crystal	symmetry	case	functional	remark	energy of formation [eV/atom]	experiment
In4Al2N3Sb3	Cm	-	DFT-r2SCAN	-	-0.28	-
Zn4SiIBr3	P-43m	-	rSCAN	doubtful: it includes the strain energy of another functional's geometry	-0.10	-
fluorite-type PtAl2	-	-	DFT-PBE	-	-0.87	formation enthalpy -252 kJ/mol (quoted from the de Boer and Pretorius compilations)
Hf2 O9 Sn1 Sr3	P4/mmm	-	SevenNet-l3i5 (machine-learned potential)	-	-2.98	-
CaGa2	P63/mmc	-	DFT-r2SCAN	-	-0.60	formation enthalpy -116 kJ/mol (give or take 0.05, at 298 K, by liquid-gallium solution calorimetry)
rocksalt MoN	-	-	SevenNet-l3i5 (machine-learned potential)	-	-0.04	MoN (phase not stated): formation enthalpy -17 kcal/mol
Si2 Ti1 V1	Pmmm	-	PET-OMat-S (machine-learned potential)	-	-0.41	-
Cd1 Co1 Se2	R3m	-	DFT-r2SCAN	doubtful: it includes the strain energy of another functional's geometry	-0.40	-
Al1 As4 In6 Sb3	R3m	-	DFT-PBEsol	-	-0.15	-
Al3 Ga1 N4	P3m1	-	DFT-PBE	-	-1.17	-
Ir1 O8 Ru3	Cmmm	-	DFT-PBE	-	-1.00	-
Al1 Se4 Ta1	P-6m2	-	PBE+D3(BJ)	-	-0.58	-
Ir1 Ni2 Pt1 Si4	Pm	-	BLYP	-	-0.44	-
C1 Cr1 N1 Ta1	P3m1	-	DFT-r2SCAN	-	-0.36	-
Se1 Te3 W2	P3m1	-	DFT-r2SCAN	doubtful: it includes the strain energy of another functional's geometry	-0.17	-
Ga3AlAs2Sb2	Pmm2	-	DFT-PBEsol	-	-0.19	-
Cd1 Cl6 Pb2	P3m1	-	DFT-r2SCAN	doubtful: it includes the strain energy of another functional's geometry	-1.31	-
Sn5Ge3	P-43m	-	PET-OMat-S (machine-learned potential)	-	0.04	-
HfZr3N4	P-3m1	P-3m1 order with 25% unlike pairs	DFT (LDA)	doubtful: it includes the strain energy of another functional's geometry	-2.38	-
Al1 Cl12 K4 Ta1	R-3m	-	LAK	doubtful: it includes the strain energy of another functional's geometry	-2.02	-
Ca1 Nb2 O6 Sr1	P4/mmm	-	PW91	doubtful: it includes the strain energy of another functional's geometry	-2.91	-
Fe3Au	Pm-3m	-	DFT-r2SCAN	-	0.09	-
NdFe2Hg4	Pmn21	-	DFT-PBE	-	0.17	-
Al1 Ga1 In1 N3	Imm2	-	RPBE	-	-0.17	-